Crystal & Space group & Case & lab value & Theory & Remark & Result \\
\hline
CoAl3 & P4/mmm & Zn substituting for Co, 1 in 8 & - & DFT-r2SCAN & - & density of electronic states g(E) within roughly 0.4 eV on either side of the Fermi level 0.434 states/eV per atom \\
tetragonal FeO & P42/mmc & - & - & DFT-PBEsol & not the ground state & magnetic moment per atom 1.0 μB/atom \\
(110) chalcopyrite CdGeAs2 surface & - & slab thickness = 6.4 Å & - & DFT-PBE & - & ionization potential (IP) 5.1 eV \\
TiPtSi2 & Pmn21 & - & - & DFT-PBE & - & ΔHf -0.6 eV/atom \\
(110) NaCl-type ScBi surface & - & slab thickness = 14.7 Å & - & DFT-PBEsol & - & electron work function 4.1 eV \\
tetragonal FeAl2O4 & I41/amd & gold substituting for iron (Au_Fe), substituted fraction x = 1/4 & - & DFT-PBEsol & doubtful & density of electronic states g(E) within roughly 0.4 eV on either side of the Fermi level 0.301 states/eV per atom; spin polarization ratio near the Fermi energy -30.68 % \\
SiO2 & - & (10-10) film, approximately 7 Å thick, with Se on the outermost O sites & - & HSE06@PBE & - & theoretical energy gap 2.6 eV \\
(0001) hexagonal TaGe2 surface & P6222 & slab thickness = 9.0 Å & - & DFT-PBE & - & electron work function 4.5 eV \\
2H-WS2 & P63/mmc & sheet, 5 layers & WS2 (R3m): ionisation energy = 5.74 eV (film, 1 layer) & DFT (LDA) & - & ionization potential (IP) 5.4 eV \\
trigonal InAl2P3 & P3m1 & neutral vacancy on the phosphorus sublattice (V_P) (next to 3 Al and 1 In), 24 atoms per supercell & - & DFT-HSE06 & - & theoretical largest eigenvalue gap in the neighborhood of the Fermi level 0.399 eV; theoretical HOMO-LUMO gap 0.000 eV \\
hexagonal BaFe2Al9 & P6/mmm & neutral barium self-interstitial (Ba_i), 24 atoms per supercell & - & DFT-PBEsol & - & density of electronic states g(E) within roughly 0.4 eV on either side of the Fermi level 0.413 states/eV per atom \\
(001) tetragonal WSi2 surface & - & slab thickness = 7.8 Å & - & DFT-PBEsol & - & density of electronic states g(E) within roughly 0.2 eV on either side of the Fermi level 0.617 states/eV per atom \\
monoclinic AlBr3 & C2/m & sheet, N = 3 layers & - & PET-OMAD-S+D3(BJ) (machine-learned potential) & - & cleaving energy 0.3 J m⁻² \\
monoclinic ordered Cd0.2Zn0.8Se & Cm & neutral vacancy on the selenium sublattice (V_Se) (site 3 of 5), 30-atom supercell, elemental reference states & - & DFT-PBEsol & - & formation energy 3.6 eV \\
A15 Cr3Pt & Pm-3n & neutral Pt vacancy, 32-atom cell & - & DFT-PBEsol & - & density of electronic states g(E) within roughly 0.4 eV on either side of the Fermi level 1.278 states/eV per atom; spin polarization ratio near the Fermi energy 0.43 %; maximum local spin moment 0.216 μB \\
trigonal YScInN3 & P3m1 & strontium substituting for scandium (Sr_Sc), substituted fraction x = 1/4 & - & mBJ & doubtful & net spin magnetic moment per cell 1 μB \\
orthorhombic SrSi6N8 & Imm2 & carbon substituting for nitrogen (C_N) (site 1 of 3), 12.5% C substitution & - & DFT-PBEsol & - & lattice parameter a 7.791 angstrom; b 9.522 angstrom; c 4.842 angstrom; average distance from the dopant site to its 2 nearest neighbors 1.790 angstrom; relative variation of the volume per atom 1.728 % \\
In4Al3GaO12 & R3 & - & - & MACE-MPA-0 (machine-learned potential) & - & elastic Debye temperature θD 561.1 K \\
orthorhombic Ti3SiO8 & C222 & - & - & PW91 & - & mixing enthalpy with respect to I41/amd TiO2 and I41/amd SiO2 27.04 meV/atom \\
GeSi3O8 & C2/m & neutral O vacancy (site 1 of 3), 36-atom cell & - & DFT-PBEsol & - & mean outward relaxation of the nearest neighbours around the defect -0.047 angstrom; maximum host-atom displacement Δr_max 0.267 angstrom \\
(110) B1 InN surface & - & slab thickness = 6.6 Å & - & DFT-r2SCAN & - & electron work function 4.6 eV \\
(10-10) trigonal Cd3SSe2 surface & P-3m1 & slab thickness = 3.4 Å & - & DFT-PBEsol & - & surface energy γ 0.4 J m⁻² \\
ZrNCl & - & sheet & - & DFT-PBEsol & - & lattice parameter a 3.509 angstrom; b 4.113 angstrom; thickness d from the bottommost to the topmost atom 5.609 angstrom \\
trigonal CuZnS2 & P3m1 & phosphorus substituting for sulfur (P_S) (next to 1 Cu and 3 Zn), 25% P-doped, under +2% (0001) epitaxial strain & - & RPBE & - & density of electronic states g(E) within roughly 0.4 eV on either side of the Fermi level 0.675 states/eV per atom \\
(11-20) trigonal ordered Cd0.5Zn0.5S surface & P3m1 & slab thickness = 7.9 Å & - & PET-OMAD-S (machine-learned potential) & - & surface energy γ 0.4 J m⁻² \\
trigonal TiMoS2Se2 & P3m1 & neutral vacancy on the selenium sublattice (V_Se) (next to 3 Mo), 24-atom supercell, elemental reference states & - & DFT (LDA) & doubtful: it includes the strain energy of another functional's geometry & formation energy 3.4 eV \\
Bi2Sb2S3Te3 & Cm & sheet, 1 layer & - & DFT-HSE06 & - & theoretical minimum direct band gap 1.544 eV \\
2H-BaMnO3 & P63/mmc & - & - & DFT-PBEsol & - & ΔHf -2.4 eV/atom \\
(10-10) hexagonal FeGe surface & P6/mmm & slab thickness = 14.3 Å & - & DFT-PBE & - & density of electronic states g(E) within roughly 0.2 eV on either side of the Fermi level 0.676 states/eV per atom; spin polarization ratio near the Fermi energy -35.86 %; maximum local spin moment 2.081 μB \\
BeSnP2 & I-42d & (110) surface, 5.7 Å film & - & BLYP & - & ionization potential (IP) 5.1 eV \\
ullmannite-type PdSbS & P213 & Sn substituting for Sb, 1 in 8 & - & DFT-r2SCAN & - & density of electronic states g(E) within roughly 0.4 eV on either side of the Fermi level 0.374 states/eV per atom \\
tetragonal PdSe & P42/m & - & - & PET-OMat-S (machine-learned potential) & - & ΔHf -0.3 eV/atom \\